Simulation summary

BeF4Ge in Pmn2_1 by GGA-PBEsol → theoretical band gap Eg 5.08 eV
PdGa5 in I4/mcm by r²SCAN → theoretical band gap Eg 0.00 eV [lab value: band gap 0 eV (a metal, no gap)]
BaGaHSn in P3m1 by HSE → theoretical band gap Eg 0.90 eV
YFeSi in P4/nmm by r²SCAN → theoretical band gap Eg 0.00 eV
ThPaAl4 in F-43m by r²SCAN → theoretical band gap Eg 0.00 eV
BaLi2S4Si in I-42m by evGW0 → theoretical band gap Eg 4.88 eV
Na5PbSb in Cm by r²SCAN → theoretical band gap Eg 0.00 eV
cubic NaO3Ta by HSE → theoretical band gap Eg 3.78 eV [lab value: NaO3Ta (perovskite, Pnma): band gap 4.0 eV (powder, solid-state synthesis at 850 °C)]
ClGe in P6_3/mmc by HSE06 with spin-orbit coupling → theoretical band gap Eg 0.79 eV
KGeCl3 in P21/m by HSE → theoretical band gap Eg 4.49 eV
H2PdPt2 in P-3m1 by r²SCAN → theoretical band gap Eg 0.00 eV
Sr(NH2)2 in I41/amd by HSE → theoretical band gap Eg 3.76 eV
I4SrZn in I-42m by r2SCAN+rVV10 → theoretical band gap Eg 3.42 eV
NaAsS2 in Pm by DD-RSH-CAM with spin-orbit coupling → theoretical band gap Eg 0.91 eV [lab value: NaAsS2 (P21/c): band gap 2.23 eV]
N3TaTi in R3c by DD-r2SCANH with spin-orbit coupling → theoretical band gap Eg 1.89 eV
inverse perovskite Ba3OPb by r²SCAN → theoretical band gap Eg 0.00 eV
Sb2SiS3F4 in C2 by HSE → theoretical band gap Eg 2.86 eV
LiSi2N3 in Cmc21 by HSE → theoretical band gap Eg 6.51 eV [lab value: optical gap 6.4 eV (the energy of exciton creation, at an unstated temperature, by diffuse reflectance)]
SbSc2Te2 in R-3m by r2SCAN+rVV10 → theoretical band gap Eg 0.00 eV
CsSb4O6I in P6/mmm by HSE → theoretical band gap Eg 3.29 eV
NaTaSi2O7·3H2O in P1, non-spin-polarized by r²SCAN → theoretical band gap Eg 4.80 eV
FeMoV in I4mm by r²SCAN → theoretical band gap Eg 0.00 eV
AgBiF6Rb2 in Fm-3m by HSE → theoretical band gap Eg 3.98 eV
MgHg2Se2S in Cmc21 by GGA-PBE → theoretical band gap Eg 0.34 eV
C8N6Zn in Pmna by HSE → theoretical band gap Eg 4.27 eV
CuZnCl3 in R-3c by HSE → theoretical band gap Eg 2.72 eV
Bi2Pd in P-3m1 by r2SCAN+rVV10 → theoretical band gap Eg 0.00 eV [lab value: Bi2Pd (phase not stated): band gap 0 eV (a metal, no gap)]
AsK2SbSe4 in C2 by HSE → theoretical band gap Eg 1.84 eV
(C4H5O2N3)(NH3) in P1 by HSE06+D3 → theoretical band gap Eg 3.32 eV
NaO4Y in Fddd by HSE → theoretical band gap Eg 4.30 eV
InAlP2 in Pmc21 by r²SCAN → theoretical band gap Eg 1.78 eV [lab value: Al0.5In0.5P (alloy, F-43m): smallest direct gap 2.61 eV (film, 6e+17 carriers per cm³, p-type cladding layer in laser structure, photoreflectance)]
AlLaO5Sr2 in Ima2 by DD-r2SCANH with spin-orbit coupling → theoretical band gap Eg 6.76 eV